Calculated properties

When the (11-20) surface of RbSnInCl6 (space group P312) (14.1 Å film) is calculated with optB88-vdW, the ionisation energy is 6.99 eV.

We ran PET-OMat-S (machine-learned potential) on a neutral Cs interstitial (Cs_i) in Cs2 H6 Mn1 Na1 (space group P-3m1) (60-atom cell, chemical potentials of the pure elements) and found that its E_form is 1.30 eV.

When a P-on-N substitution (P_N) (3-fold site) in Hf3 N2 O3 (space group Cmc2_1) (1/8 substitution) is calculated with HSE06, the computed maximum gap around the Fermi energy is 2.979 eV and the computed electronic gap between occupied and empty levels is 2.979 eV.

We ran r²SCAN on zinc-blende beryllium telluride and found that its volume per atom is 22.7 Å³ per atom.

We ran LDA on a neutral In-on-Sb antisite (next to 3 B) in InB4Sb5 (space group Cm) (30-atom cell) and found that its electronic DOS in a window of about ±0.4 eV centered on the Fermi energy is 0.151 states/eV per atom.

We ran HSE06 on a neutral N interstitial defect (N_i) in Al2 Cu1 Mo1 (space group Cmmm) (32-atom cell, chemical potentials of the pure elements) (remark: doubtful: it includes the strain energy of another functional's geometry) and found that its E_form is 0.24 eV.

When the (001) face of C2 Nb2 V1 (space group C2/m) (16.5 Å thick) is calculated with r²SCAN, the mean nearest-neighbour distance is 2.025 Å, the z_max − z_min of the slab's atomic positions is 15.20 Å and the shortest interatomic distance is 1.860 Å.

We ran HSE06 on a Pb-on-Ag substitution (Pb_Ag) (site 1 of 5) in Ag12 Au3 Cu1 (space group P4/mmm) (1/24 substitution) and found that its substitution energy is 0.21 eV.

We ran vdW-DF on a Lu-on-vanadium substitution (Lu_V) in gurimite (barium orthovanadate) (1/4 substitution) and found that its net magnetic moment of the simulation cell (spin only) is 0.001 μ_B and its largest atomic spin magnetic moment is 0.001 μ_B.

We ran HSE06 on the (111) face of Cr1 Ir3 (space group Pm-3m) (6.5 Å thick) and found that its electronic DOS in a window of about ±0.2 eV centered on the Fermi energy is 0.608 states/eV per atom and its largest atomic spin magnetic moment is 3.340 μ_B.

When Mo5 W2 (space group I4/mmm) is calculated with r²SCAN (remark: doubtful), the electronic DOS in a window of about ±0.2 eV centered on the Fermi energy is 0.477 states/eV per atom.

We ran MS-PBEl on In2 Ir2 Pd1 Ti3 Zn1 (space group Amm2) and found that its electronic DOS in a window of about ±0.4 eV centered on the Fermi energy is 0.539 states/eV per atom.

When a Ni-on-Pd substitution (Ni_Pd) (next to 4 Au, 7 Pd and 1 W) in Au1 Pd4 W1 (space group Pmmm) (1/24 substitution) is calculated with r²SCAN, the electronic DOS in a window of about ±0.4 eV centered on the Fermi energy is 0.568 states/eV per atom.

When the (11-20) face of La1 Rh1 Sr2 (space group R3m) (10.4 Å thick) is calculated with LDA (remark: doubtful: it includes the strain energy of another functional's geometry), the γ_surf is 0.60 J/m^2.

When an In-on-B substitution (In_B) in Al1 B1 Ga2 N4 (space group P-42m) (1/4 substitution) is calculated with r²SCAN, the substitution energy is 1.18 eV.

We ran GGA-PBEsol on Al2 Au2 Y1 (space group I4/mmm) (remark: without LO-TO splitting) and found that its highest Γ-point phonon frequency is 318 cm⁻¹.

We ran HSE12 on Sc3PtGa2Al3 (space group P-62m) and found that its electronic DOS in a window of about ±0.2 eV centered on the Fermi energy is 0.173 states/eV per atom.

When the (010) face of Fe1 Mn1 S3 (space group P2_1/m) (9.7 Å thick) is calculated with HSEsol, the largest atomic spin magnetic moment is 3.378 μ_B.

When a (100) film of Ba2 H1 I1 O1 (~12 Å thick, indexed on the ordered crystal's axes, outermost Ba replaced by Ca) is calculated with WC, the ionisation energy is 5.01 eV.

We ran HLE16 on H substituting for O (site 2 of 4) in YTiSi2O7 (space group C2) (7.14% H) and found that its net magnetic moment of the simulation cell (spin only) is 3 μ_B and its largest atomic spin magnetic moment is 1.580 μ_B.

We ran HSE06 on the (110) surface of BaCaZn (space group P4/mmm) (10.9 Å film) (remark: doubtful: it includes the strain energy of another functional's geometry) and found that its γ_surf is 0.41 J/m^2.

We ran HSE06+D3(BJ) on a neutral Pt-on-Zr antisite (Pt_Zr) in Pt1 S6 Zr2 (space group P-3m1) (36 atoms per supercell) and found that its computed maximum gap around the Fermi energy is 1.243 eV and its computed electronic gap between occupied and empty levels is 1.243 eV.

In the lab, undoped Mg3N2 (Ia-3) shows a band gap of 2.8 eV. When a W-on-Mg substitution (W_Mg) in anti-bixbyite trimagnesium dinitride (1/24 substitution) is calculated with RS-DDH, the computed maximum gap around the Fermi energy is 1.580 eV, the computed electronic gap between occupied and empty levels is 0.891 eV, the net magnetic moment of the simulation cell (spin only) is 2 μ_B and the largest atomic spin magnetic moment is 1.282 μ_B.

When the (110) surface of Co5CuGa4 (space group P4/mmm) (8.0 Å film) is calculated with GGA-PBEsol, the γ_surf is 1.83 J/m^2.